formula & symmetry & case & experiment & functional & atomic volume [Å^3/atom] \\
\hline
Ca3MnIrO6 & R-3c & - & - & PBE+U & 13 \\
Sc2YInO6 & R3 & biaxially strained by +0.5% in the (0001) plane & - & PET-OMAD-S (machine-learned potential) & 12 \\
α-quartz SiO2 & P3221 & - & volume = 13.03 Å³/atom (diffraction) & MACE-MPA-0 (machine-learned potential) & 13 \\
titanite (CaTiSiO5) & C2/c & biaxially strained by +3% in the (100) plane & unstrained CaTiSiO5 (C2/c): volume = 12.44 Å³/atom (diffraction) & SevenNet-0 (machine-learned potential) & 12 \\
Ti4Pt3NiSi8 & Pm & [001] axis strained uniaxially by +2% & - & GGA-PBE & 15 \\
RbEu2Ta3O10 & P4/mmm & - & - & PBE+U & 15 \\
In2GaAlN4 & Pm & - & - & PET-MAD-S 1.6 (machine-learned potential) & 13 \\
MnZn5O6 & P3m1 & - & - & rigid-ion Morse (force field) & 12 \\